First-principles data

1. RbMgSbI6 in P312, at 8 GPa: DFT-PBEsol atomic volume 33 Å³/atom
2. AlLaPAs in R3m, rhombohedral: MACE-MPA-0+D3(BJ) (machine-learned potential) atomic volume 28 Å³/atom
3. Sc8Si5C in I-4: DFT-r2SCAN atomic volume 19 Å³/atom
4. Zn3MgS4 in P-43m, cubic: vdW-DF3-opt2 atomic volume 20 Å³/atom
5. NiAs-type titanium(II) sulfide, -2.4% [1-100] uniaxial strain: PET-MAD-S 1.6 (machine-learned potential) atomic volume 15 Å³/atom [experiment: unstrained TiS (P63/mmc): volume 15.18 Å³/atom (diffraction)]
6. Sr2PtTeO6 in C2/m: DFT (LDA) atomic volume 13 Å³/atom
7. LT-zirconium molybdate, +1% [010] uniaxial strain: PET-OMAD-S (machine-learned potential) atomic volume 18 Å³/atom [experiment: unstrained ZrMo2O8 (Pmn21): volume 17.87 Å³/atom (diffraction)]
8. CaMgO2 in R-3m, rhombohedral: LDA+U atomic volume 11 Å³/atom
9. IrMo3 in Pm-3n, cubic, +1% [111] uniaxial strain: DFT-HSE06 atomic volume 15 Å³/atom
10. Ta3B4 in Immm: SOGGA atomic volume 10 Å³/atom [experiment: volume 10.30 Å³/atom (diffraction)]
11. niobium subcarbide (Nb2C) in P-3m1, trigonal, -3.6% [0001] uniaxial strain: rSCAN atomic volume 14 Å³/atom
12. Ti6PdPt in Pm-3, +2.25% biaxial strain in the (110) plane: DFT (LDA) atomic volume 15 Å³/atom